{"compound": "SnPbAu2Li4", "space_group": "#160", "method": "GGA-PBE", "calculated bandgap energy [eV]": 0.00}
{"compound": "AlAgNi2", "space_group": "#225", "system": "keeping the Ni2GaAl lattice", "method": "GGA-PBEsol", "remark": "without LO-TO splitting", "highest optical phonon frequency at Γ [cm^-1]": 318}
{"compound": "TlScSe2", "space_group": "R-3m", "method": "GLLB-SC", "remark": "doubtful", "CBM effective mass [m_0]": 0.95}
{"compound": "cubic TiSrO3", "space_group": "#221", "system": "at a pressure of 3 GPa", "method": "GGA-PBEsol", "remark": "doubtful", "directional harmonic mean hole mass ⟨1/mh*⟩⁻¹ [m_0]": 1.100}
{"compound": "SnMg3Se2Te2", "space_group": "#47", "method": "GGA-PBEsol", "mean atomic volume [Å3/atom]": 24.8}
{"compound": "NbTaLi2S6", "space_group": "#146", "method": "GGA-PBE", "ρ_calc [g/cm3]": 4.093, "mean nearest-neighbor separation [angstrom]": 2.373, "length of lattice vector a [angstrom]": 6.315, "cell parameter along the c axis [angstrom]": 16.92, "average distance from the S site to its 4 nearest neighbors [angstrom]": 2.532}
{"compound": "Y2FeO4", "space_group": "I4/mmm", "system": "at 4 GPa", "method": "MACE-MPA-0 (machine-learned potential)", "mean atomic volume [Å3/atom]": 12.8}
{"compound": "AlInN2", "space_group": "#156", "method": "MACE-MPA-0 (machine-learned potential)", "mean atomic volume [Å3/atom]": 13.2}
{"compound": "Ga2Cd3Pt3", "space_group": "#25", "system": "at a pressure of 8 GPa", "method": "GGA-PBEsol", "DOS near EF (about ±0.2 eV) [states/eV per atom]": 0.333}
{"compound": "TiHf2SiO8", "space_group": "#119", "method": "HSE03", "calculated Eg^dir [eV]": 5.268}
{"compound": "Mg3Zn2O5", "space_group": "R-3m", "method": "PET-MAD-S 1.6 (machine-learned potential)", "mean atomic volume [Å3/atom]": 9.5}
{"compound": "InGaS3", "space_group": "C2/m", "system": "+0.5% biaxial strain in the (001) plane", "method": "rev-vdW-DF2", "CBM effective mass [m_0]": 0.11}
{"compound": "ZrHfCN", "space_group": "#160", "method": "GGA-PBE", "mean atomic volume [Å3/atom]": 12.4}
{"compound": "cubic inverse perovskite Ca3GeO", "experimental value": "volume = 21.14 Å³/atom (diffraction)", "method": "GGA-PBEsol", "mean atomic volume [Å3/atom]": 20.5}
{"compound": "PtS2", "system": "two-dimensional (2D) nanosheet", "method": "r²SCAN", "calculated Eg^dir [eV]": 2.168}
{"compound": "SnAu4Mg", "space_group": "#216", "method": "GGA-PBE", "E_form [eV atom⁻¹]": -0.16}